ZrGa (I41/amd): calculated and measured properties

### Volume
| source | value | notes |
|---|---|---|
| DFT-PBE | 19.43 Å³/atom | calculated |
| DFT-r2SCAN | 19.2 Å³/atom | calculated |
| revTPSS | 18.85 Å³/atom | calculated |
| experiment | 19.20 Å³/atom | diffraction |